Crystal  Symmetry  Case  Theory  Remark  Result  experiment
Sc2Sb2S3Te3  Cm  -  rev-vdW-DF2  -  calculated energy band gap 0.94 eV  -
GaAl2AsSb2  Imm2  -  MACE-MPA-0 (machine-learned potential)  -  lowest Γ-point phonon frequency excluding acoustic modes (imaginary reported as negative) 68.72 cm-1  -
La$_{2}$Ni$_{2}$In  P4/mbm, tetragonal  -  r2SCAN  -  formation energy from the elements -0.46 eV per atom  -
CuSnS$_{2}$  P4mm, tetragonal  -  rev-vdW-DF2  -  density of states within about 0.2 eV of the Fermi energy 0.359 states/eV per atom; mean Fermi speed 5.908 10⁵ m/s  -
ordered Hf$_{0.5}$Ti$_{0.5}$O$_{2}$ (001)  P2/c, monoclinic  5.1 Å film  revPBE  doubtful: it includes the strain energy of another functional's geometry  γ$_{surf}$ 0.95 J m-2  -
Mo$_{6}$CoNiB$_{6}$  C2/m, monoclinic  -  PBEsol  -  formation energy from the elements -0.57 eV per atom  -
Ti$_{2}$CuAl (110)  Pmmm, orthorhombic  6.9 Å film  PBEsol  -  work function φ 4.37 eV  -
TaWMoP3  Amm2  C substituting for P (next to 4 Mo and 2 W), 6.67% C  r2SCAN  -  lattice constant a 3.200 angstrom; b lattice parameter 3.244 angstrom; c 16.92 angstrom; average distance from the dopant site to its 6 nearest neighbors 2.340 angstrom; relative variation of the volume per atom -1.792 %  -
In$_{2}$GaAs$_{3}$  P1, triclinic  -  PET-OMat-S (machine-learned potential)  -  V/N 27.6 Å3/atom  -
Nb2AsN  Pc  -  r2SCAN  -  density of states within about 0.4 eV of the Fermi energy 0.318 states/eV per atom; energy relative to the composition-weighted average of NbN and NbAs in their I41md forms 393.5 meV/atom  -
SnSi$_{2}$ (101)  I4$_{1}$/amd, tetragonal  8.0 Å film, hydrogen-capped  r2SCAN  -  E$_{vac}$ − E$_{VBM}$ 4.57 eV  -
NiAl$_{5}$ (100)  C2/m, monoclinic  20.0 Å film  r2SCAN  -  work function φ 4.13 eV  -
Mg3Zn2Cd3S8  Pm  -  r2SCAN  doubtful: it includes the strain energy of another functional's geometry  formation energy from the elements -1.14 eV per atom  -
ordered Ta$_{0.5}$Nb$_{0.5}$P (010)  Pmm2, orthorhombic  14.9 Å film  PBE  doubtful: it includes the strain energy of another functional's geometry  γ$_{surf}$ 2.81 J m-2  -
ordered W$_{0.5}$Mo$_{0.5}$S$_{2}$  Pmma, orthorhombic  atomically thin sheet, 1 layer  PBE+D3(BJ)  -  E$_{vac}$ − E$_{VBM}$ 5.78 eV  -
ordered Mg$_{0.25}$Zn$_{0.75}$O (010)  Cm, monoclinic  8.1 Å film  PBE+D3(BJ)  -  calculated energy band gap 1.74 eV  Mg0.25Zn0.75O (alloy, P63mc): band gap = 3.83 eV (film, optical absorption)
ordered Mg$_{0.2}$Hg$_{0.6}$Zn$_{0.2}$Te (100)  Imm2, orthorhombic  6.8 Å film  optB88-vdW  doubtful: it includes the strain energy of another functional's geometry  γ$_{surf}$ 0.35 J m-2  -
aluminum nitride (110)  F-43m, cubic  15.5 Å film  PBE+D3  doubtful: it includes the strain energy of another functional's geometry  γ$_{surf}$ 2.62 J m-2  -
WSiO$_{4}$  I-4m2, tetragonal  Sb incorporated on the W sublattice, 1 in 4  PBE  -  lattice constant a 6.206 angstrom; c 6.340 angstrom; average distance from the dopant site to its 4 nearest neighbors 2.133 angstrom; relative variation of the volume per atom 15.72 %  -
CsCrS$_{2}$  R-3m, rhombohedral  -  PBEsol  -  V/N 22.0 Å3/atom  -
Nb2CN  R-3m  (11-20) surface, 4.7 Å film  PBEsol  -  density of states within about 0.2 eV of the Fermi energy 0.581 states/eV per atom  -
ordered TiS$_{1.5}$Se$_{0.5}$  P3m1, trigonal  neutral vacancy on the Ti sublattice (next to 6 S), 24-atom cell  GFN1-xTB (tight binding)  doubtful: it relaxed to a cell whose proportions differ from the given one's by over 8%  density of states within about 0.4 eV of the Fermi energy 0.707 states/eV per atom  -
O1-cobalt dioxide  P-3m1, trigonal  atomically thin sheet, 1 layer  rev-vdW-DF2  -  calculated energy band gap 0.00 eV  -
Zn$_{6}$S$_{2}$SeTe$_{3}$  P3m1, trigonal  -  LDA  -  calculated widest gap in the density of states around E$_{F}$ 0.216 eV; calculated E$_{LUMO}$ − E$_{HOMO}$ 0.216 eV  -
TeSe$_{2}$  C2, monoclinic  -  PET-MAD-S 1.6 (machine-learned potential)  doubtful: it relaxed to a cell whose proportions differ from the given one's by over 8%  highest Γ-point phonon frequency of the simulation cell 214.3 cm-1; ΔH$_{mix}$ from the P3121 end members Te and Se -4.876 meV/atom  -
RuFe$_{2}$Ni (110)  P4/mmm, tetragonal  4.2 Å film  PBE  -  work function φ 4.43 eV  -
Al$_{3}$BN$_{4}$  -  atomically thin sheet  PBEsol  -  mean NN distance 1.621 angstrom; distance between the outermost atomic planes 0.000 angstrom; lattice constant a 5.946 angstrom; average nearest-neighbor distance around B (CN = 3) 1.514 angstrom; average nearest-neighbor distance around Al (CN = 3) 1.790 angstrom  -
ordered Sc$_{0.5}$In$_{0.5}$N (11-20)  P3m1, trigonal  7.1 Å film  PBEsol  -  calculated smallest direct gap 1.486 eV  -
ZrNb3C2N2  P3m1  neutral N vacancy (next to 6 Nb), 32-atom cell  PBEsol  -  density of states within about 0.4 eV of the Fermi energy 0.369 states/eV per atom  -
ordered In$_{0.5}$Al$_{0.5}$As$_{0.5}$Sb$_{0.5}$  P3m1, trigonal  Sn incorporated on the As sublattice (next to 4 Al), 11.1% Sn  r2SCAN  doubtful: the moment doesn't fit the electron count, so bands are partly filled on this k-mesh  total magnetization of the cell 0.556 Bohr magnetons; highest spin moment of any atom 0.077 Bohr magnetons  -
SrCaTiSnO6  Pmmm  -  PBE  -  crystal density 5.050 g/cc; mean NN distance 2.141 angstrom; lattice constant a 4.015 angstrom; b lattice parameter 5.646 angstrom; c 5.660 angstrom; average nearest-neighbor distance around Sr (CN = 12) 2.840 angstrom  -
Ti$_{2}$AgCu  P4mm, tetragonal  -  EAM (force field)  doubtful: it relaxed to a cell whose proportions differ from the given one's by over 8%  isotropic shear modulus μ (Hill approximation) 28.43 GPa; polycrystalline Young's modulus (Hill) 77.68 GPa; C$_{11}$ 106.0 GPa; C$_{12}$ 84.94 GPa; C$_{13}$ 97.31 GPa; C$_{33}$ 115.5 GPa  -